First-principles data

AgAu2InSn2 [P-4m2] by hybrid DFT (HSE06) => calculated E_gap 0.00 eV
monoclinic PbSn5S6 [C2/m, #12] by DFT-PBEsol => calculated E_gap 0.00 eV
rhombohedral Ba2BiSbO6, +1% biaxial strain in the (0001) plane, other dimensions held by PBEsol+D3 => calculated E_gap 1.83 eV
tetragonal NaAgGa2Se4 [I-42m, #121] by DFT-PBEsol => calculated E_gap 0.43 eV
monoclinic Pb7S5Se2 [C2/m, #12], +1.5% biaxial strain in the (001) plane by DFT (LDA) => calculated E_gap 0.15 eV
tetragonal Sn3Si [I-42d, #122] by AM05 => calculated E_gap 0.00 eV
triclinic C4H12F4O2S2Pb2 [P-1, #2], at 4.5 GPa by DD-RSH-CAM => calculated E_gap 6.74 eV
Sb4Te3 [R-3m], +3.6% shear strain between [11-20] and [0001] by SG4 => calculated E_gap 0.00 eV
cubic LaMg5 [F-43m, #216] by hybrid DFT (HSE06) => calculated E_gap 0.00 eV
rhombohedral HgIn4P4Te [R3m, #160] by r2SCANh+SOC => calculated E_gap 0.26 eV
tetragonal Ba2ScSnO6 [P4/mmm, #123], P4/mmm order with 67% unlike pairs by hybrid DFT (HSE06) => calculated E_gap 0.00 eV
cubic CTe2 [Pa-3, #205] by HSEsol => calculated E_gap 1.75 eV
hexagonal AlB2 [P6/mmm, #191] by rMS-RPBEl => calculated E_gap 0.00 eV
orthorhombic CuO2F [C2221, #20], -2% biaxial strain in the (001) plane by HSE06+D3(BJ) (remark: doubtful) => calculated E_gap 0.32 eV
triclinic C8H6N2O2Se4 [P-1, #2], on the lattice of C8H6N2O2S4 by r2SCAN+D3(BJ) => calculated E_gap 0.68 eV
Mn3Ga [P63/mmc], at 2 GPa by PBEsol+DMFT (remark: not the ground state) => calculated E_gap 0.00 eV [experiment: Mn3Ga (tetragonal DO22, I4/mmm) at ambient pressure: band gap = 0 eV (a metal, no gap)]
hexagonal Ti2PSb [P63/mmc, #194], -1% uniaxial strain along [11-20] by HSE12s => calculated E_gap 0.00 eV
SbPSe [P4/nmm] by DFT-PBEsol => calculated E_gap 0.00 eV
hexagonal CHCl3 [P63, #173], at 3 GPa by HSE06+D3 => calculated E_gap 6.63 eV
hexagonal V2CSb [P63/mmc, #194], +4.5% biaxial strain in the (0001) plane by DFT-PBEsol => calculated E_gap 0.00 eV
Nb4Ta3Mo2 [P-3m1], at 2 GPa by HSEsol+SOC => calculated E_gap 0.00 eV
monoclinic Rb2PdHg2Cl8 [C2/m, #12] by hybrid DFT (HSE06) => calculated E_gap 3.50 eV
NbSn2S6 [C2/m], -3% uniaxial strain along [001] by r2SCAN+rVV10 => calculated E_gap 0.00 eV
tetragonal Ni2AuZn [I4/mmm, #139] by r2SCAN-L => calculated E_gap 0.00 eV
trigonal CdZrF6 [P-31c, #163], -1.5% biaxial strain in the (0001) plane by hybrid DFT (HSE06) => calculated E_gap 8.08 eV
tetragonal ZrPt3 [I4/mmm, #139] by GW (G0W0@PBEsol) => calculated E_gap 0.00 eV
CuMn2O4 [Fd-3m], spins up-up-down-down by hybrid DFT (HSE06) => calculated E_gap 0.00 eV
tetragonal Mn2Pt3Al [P4mm, #99] by DFT (LDA) => calculated E_gap 0.00 eV
orthorhombic CrWN2 [Pmm2, #25], +1.6% biaxial strain in the (001) plane by r2SCAN+rVV10 => calculated E_gap 0.00 eV
C7H8O2Te [P-1], at 1 GPa by rVV10 => calculated E_gap 1.70 eV
triclinic C18H10Cl2O2S2 [P-1, #2], -3.6% uniaxial strain along [100] by HISS => calculated E_gap 2.19 eV [experiment: unstrained C18H10Cl2O2S2 (P-1): optical gap = 2.08 eV (295 K, optical spectroscopy)]
CaSnC2O6 [R-3], +3% biaxial strain in the (0001) plane by QSGW => calculated E_gap 6.78 eV